We ran r²SCAN on Ti3CN (space group P3112) and found that its mean surface energy of the equilibrium shape is 1.98 J/m², its share of the equilibrium shape on its main form of face is 93 %, its flatness of the equilibrium shape is 1, its elongation of the equilibrium shape is 1.01, its sphericity of the equilibrium shape is 0.83 and its formation energy of a 5 nm particle is -1.075 eV per atom.
We ran r²SCAN on Bi5Ir2O12 (space group C2/m) and found that its magnetic moment is 0.00 μB per atom.
When Nb5Tl2Te2 (space group P4/mmm) is calculated with r2SCAN+rVV10, the density is 9.12 g/cm³, the energy above competing phases is 43 meV/atom, the cohesive energy is 5.03 eV/atom and the states at Fermi level is 0.74 per eV per atom.
When MnFeAl4 (space group P4/mmm) is calculated with r²SCAN, the formation energy is -0.23 eV per atom.
We ran r2SCAN+rVV10 on KV3O8 (potassium trivanadate) (space group P21/m) and found that its volume is 12.8 Å³ per atom.
When the (010) facet of K2CuP (space group Cmcm) is calculated with r2SCAN+rVV10, the semilocal ionisation energy is 2.95 eV and the semilocal electron affinity is 1.65 eV.
We ran r²SCAN on Mn3CoN (space group Pm-3m) and found that its shear modulus is 99 GPa and its Young's modulus is 240 GPa.
We ran r²SCAN on Sc2NCl (space group P63/mmc) and found that its formation energy is -1.87 eV per atom.
We ran r²SCAN on Nb4C3Bi2 (space group P-3m1) and found that its formation energy is -0.45 eV per atom.
When CaNdNiTaO6 (space group P-1) is calculated with r2SCAN+U, the density is 7.14 g/cm³ and the energy above competing phases is -8 meV/atom.
We ran r2SCAN+rVV10 on Co3Ta2Te10 (space group C2/m) and found that its exfoliation energy is 24.1 meV/Å².
We ran a Pourbaix diagram (r2SCAN, with tabulated energies of ions and oxides) on Ag2BiCuAl4O12 (space group Immm) (pH: 7) and found that its driving force to decompose in water at pH 7 and 1.23 V is 0.07 eV per atom, its share of its atoms other than O and H that dissolve or leave as gas at pH 7 and 1.23 V is 25 % and its volume of the solids with oxygen that it turns into at pH 7 and 1.23 V, over its own is 1.1.